DFT results

CuAgC4N6 (space group Amm2) | r2SCAN+rVV10 | volume per atom 12.9 Å^3/atom
C5H6N2O4 (space group P-1), +2% biaxial strain in the (010) plane | HSE06+D3 | volume per atom 9.7 Å^3/atom [experiment: unstrained C5H6N2O4 (P-1): volume = 9.88 Å³/atom (293 K, diffraction)]